{"formula": "B20 ruthenium monosilicide", "case": "(001) biaxial strain, ε = -0.75%", "xc": "PBEsol", "atomic volume [Å³ per atom]": 12.8}
{"formula": "normal spinel magnesium orthostannate", "xc": "PET-OMat-S (machine-learned potential)", "atomic volume [Å³ per atom]": 11.6}
{"formula": "MnKS2", "sg": "C2/c", "xc": "PBE", "atomic volume [Å³ per atom]": 24.9}
{"formula": "Co2CuLiO4", "sg": "C2/m", "xc": "RPBE", "atomic volume [Å³ per atom]": 10.3}
{"formula": "titania", "sg": "P3221", "xc": "PBEsol", "atomic volume [Å³ per atom]": 19.6, "observed": "TiO2 (P42/mnm): volume = 10.39 Å³/atom (300 K, diffraction)"}
{"formula": "hexagonal lutetia", "xc": "PET-MAD-S 1.6 (machine-learned potential)", "atomic volume [Å³ per atom]": 12.6, "observed": "Lu2O3 (I213): volume = 13.94 Å³/atom (diffraction)"}
{"formula": "B2 TiCo", "xc": "SevenNet-l3i5 (machine-learned potential)", "atomic volume [Å³ per atom]": 13.2}
{"formula": "Zn3HgTe4", "sg": "P3m1", "xc": "PBEsol", "atomic volume [Å³ per atom]": 29.5}
{"formula": "CoCu", "sg": "P63/mmc", "xc": "MEAM (force field)", "atomic volume [Å³ per atom]": 11.6}
{"formula": "Cu2MgN2", "sg": "P-3m1", "xc": "PET-OMAD-S (machine-learned potential)", "atomic volume [Å³ per atom]": 10.2}
{"formula": "B2 AlRu", "sg": "Pm-3m", "xc": "PBE", "atomic volume [Å³ per atom]": 13.5, "observed": "volume = 13.39 Å³/atom (diffraction)"}
{"formula": "WHfSe5", "sg": "I4mm", "case": "at p = 1 GPa", "xc": "PBE", "atomic volume [Å³ per atom]": 39.7}
{"formula": "scandium tantalate", "sg": "Cmc21", "case": "[010] axis strained uniaxially by +3%", "xc": "PBEsol", "atomic volume [Å³ per atom]": 12.7}
{"formula": "SbWAs3", "sg": "R-3c", "xc": "PBEsol", "atomic volume [Å³ per atom]": 20.7}
{"formula": "AuLi3", "sg": "Fm-3m", "xc": "revTPSS", "atomic volume [Å³ per atom]": 15.3, "observed": "volume = 15.64 Å³/atom (diffraction)"}
{"formula": "Al4CoPt", "sg": "I422", "xc": "RPBE", "atomic volume [Å³ per atom]": 15.5}
{"formula": "TiVSi2", "sg": "Pmm2", "xc": "r²SCAN", "atomic volume [Å³ per atom]": 13.9}
{"formula": "SnInAg6", "sg": "P4/mmm", "xc": "PBE", "atomic volume [Å³ per atom]": 19.2}
{"formula": "hcp zinc", "xc": "PET-OMat-S (machine-learned potential)", "remark": "doubtful: it relaxed to a cell whose proportions differ from the given one's by over 8%", "atomic volume [Å³ per atom]": 15.1, "observed": "volume = 15.21 Å³/atom (diffraction)"}
{"formula": "SnHfO4", "sg": "I41/amd", "xc": "PET-OMat-S (machine-learned potential)", "atomic volume [Å³ per atom]": 13.2}
{"formula": "Ni3Co5SiGe3", "sg": "P3m1", "case": "at p = 12 GPa", "xc": "PBEsol", "atomic volume [Å³ per atom]": 10.5}
{"formula": "defect chalcopyrite zinc thiogallate", "case": "[100] axis strained uniaxially by +0.5%", "xc": "PET-OMAD-S (machine-learned potential)", "atomic volume [Å³ per atom]": 20.4}
{"formula": "ilmenite cadmium metastannate", "xc": "PET-MAD-S 1.6 (machine-learned potential)", "atomic volume [Å³ per atom]": 13.0}
{"formula": "ReTa", "sg": "Cmmm", "xc": "MACE-MPA-0 (machine-learned potential)", "atomic volume [Å³ per atom]": 16.3}
{"formula": "hexagonal zinc(II) selenide", "case": "(0001) biaxial strain, ε = +1%", "xc": "PBEsol", "atomic volume [Å³ per atom]": 22.6, "observed": "unstrained ZnSe (P63mc): volume = 22.39 Å³/atom (diffraction)"}
{"formula": "NbSeF2", "sg": "P4/mmm", "xc": "SevenNet-l3i5 (machine-learned potential)", "atomic volume [Å³ per atom]": 21.5}
{"formula": "SbGaSe2Te", "sg": "C2/m", "xc": "PBE+D3(BJ)", "atomic volume [Å³ per atom]": 25.5}
{"formula": "NbP", "sg": "P-6m2", "xc": "vdW-DF-C09", "atomic volume [Å³ per atom]": 15.8}
{"formula": "CSi6", "sg": "R3m", "xc": "PBE", "atomic volume [Å³ per atom]": 17.5}
{"formula": "Cd2SeTe", "sg": "R3m", "xc": "Stillinger-Weber (force field)", "atomic volume [Å³ per atom]": 30.7}
{"formula": "zinc-blende gallium(III) nitride", "case": "(001) biaxial strain, ε = +2.4%", "xc": "GFN1-xTB (tight binding)", "atomic volume [Å³ per atom]": 13.2, "observed": "unstrained GaN (P63mc): volume = 11.52 Å³/atom (diffraction)"}
{"formula": "InMo3Te3", "sg": "P63/m", "xc": "PBE", "atomic volume [Å³ per atom]": 26.5}